{"formula": "PbBi2Te4", "case": "sheet, 2L, parallel, top-layer Te over bottom-layer Bi", "xc": "rev-vdW-DF2", "a-axis length [Å]": 4.439, "nearest-neighbor distance averaged over all atoms [Å]": 3.144, "height difference Δz between the highest and lowest atoms [Å]": 25.94, "center-to-center interlayer distance [Å]": 14.53}
{"formula": "ordered Cd0.5Zn0.5Se", "sg": "P-4m2", "xc": "r2SCAN", "calculated band gap [eV]": 1.21, "experiment": "Cd0.5Zn0.5Se (alloy, F-43m): band gap 2.1 eV (experimental value quoted from Adachi's 2009 compilation)"}
{"formula": "CoNiTa4", "sg": "P4/mmm", "case": "superlattice with 1/1 periodicity", "xc": "PBEsol", "N(E) within ~0.4 eV of EF [states/eV per atom]": 1.161, "spin polarization ratio near the Fermi energy [%]": 5.85, "largest single-site spin moment (m_max) [μB]": 0.652}
{"formula": "ordered CdSnS0.5SeTe0.5", "sg": "Pmm2", "case": "superlattice with 2/2 periodicity", "xc": "MACE-MPA-0 (machine-learned potential)", "mean atomic volume [Å^3/atom]": 26.3}
{"formula": "Ni4Co", "sg": "I4/m", "xc": "WC", "N(E) within ~0.4 eV of EF [states/eV per atom]": 1.321, "spin polarization ratio near the Fermi energy [%]": -64.14, "largest single-site spin moment (m_max) [μB]": 1.735}
{"formula": "Hf2TaNbC2N2", "sg": "R3m", "case": "1 + 1 superlattice", "xc": "PBE", "formation energy per atom [eV per atom]": -1.15}
{"formula": "B2CTe", "case": "sheet, parallel bilayer, B-on-B stacking", "xc": "PBEsol", "N(E) within ~0.2 eV of EF [states/eV per atom]": 0.200}
{"formula": "cubic ZrN", "xc": "PBE", "remark": "doubtful", "formation energy per atom [eV per atom]": -1.76, "experiment": "formation enthalpy -87 kcal/mol (298 K)"}
{"formula": "CoCl2", "case": "sheet, 2L, parallel, top-layer Cl over bottom-layer Co", "xc": "PBEsol", "total magnetic moment per atom [μ_B/atom]": 1.00}
{"formula": "ordered Mg0.5Zn0.5PbTe2", "sg": "Cm", "xc": "PBE", "mean atomic volume [Å^3/atom]": 34.8}
{"formula": "Cd4AsPCl2", "sg": "Pm", "case": "1 + 1 superlattice", "xc": "rSCAN", "calculated band gap [eV]": 0.00}
{"formula": "GaS", "case": "sheet, parallel bilayer, S-on-S stacking", "xc": "PBE+D3", "electron affinity χ [eV]": 3.89}
{"formula": "Y2CF", "sg": "R-3m", "xc": "PBEsol", "calculated band gap [eV]": 0.00}
{"formula": "FeCoB2", "sg": "Pmn21", "xc": "PBE", "formation energy per atom [eV per atom]": -0.37}
{"formula": "ordered GaSe0.5S0.5", "case": "sheet, two monolayers stacked with a 180° twist, selenium above gallium", "xc": "SevenNet-l3i5+D3(BJ) (machine-learned potential)", "interlayer binding energy of the bilayer [J/m2]": 0.292}
{"formula": "CdAlGaS4", "sg": "I-4", "case": "superlattice with 1/1 periodicity", "xc": "PBE", "mean atomic volume [Å^3/atom]": 23.4}